HSE06@PBE predicts that the AuAg$_3$S$_2$(0001) surface [No. 155] (5.5 Å thin film) has a calculated min. direct gap of 1.690 eV.
PW91 gives the hcp Cd(0001) surface (15.9 Å thin film) (remark: doubtful: it includes the strain energy of another functional's geometry) a surface formation energy of 0.1 J m-2. Experiment gives Cd (phase not stated) a mean surface energy of 0.67 J/m² (573 K).
r²SCAN gives the TiZrGe$_2$Si$_2$(100) surface [No. 5] (8.7 Å thin film) a mean nearest-neighbour distance of 2.567 Å, a geometric slab thickness excluding atomic radii of 6.772 Å and a shortest nearest-neighbor distance of 2.477 Å.
PBE gives a neutral vacant Ti site (next to 2 C and 4 N) in Ti$_2$Hf$_2$CN$_3$ [No. 25] (32-site supercell) a density of states within about 0.4 eV of the Fermi energy of 0.308 states/eV per atom.
r²SCAN predicts that Nb$_2$O$_5$ [No. 59] has a volume of 14 Å³ per atom. Experiment gives Nb2O5 (C2/c) a volume of 11.91 Å³/atom (diffraction).
PET-OMat-S (machine-learned potential) predicts that Rb4MoSe3S [R3m] has an E$_{form}$ of -0.8 eV per atom.
PBE+D3(BJ) gives a 2D form of β-GaSe [No. 194] (4 monolayers) an IP of 5.2 eV. Measurements on GaSe (P-6m2) find an ionisation energy of 5.4 eV (ultraviolet photoemission in ultrahigh vacuum).
PET-OMat-S (machine-learned potential) predicts that ZnTlY$_3$AsP$_3$ [No. 160] has a bulk elastic modulus of 40 GPa.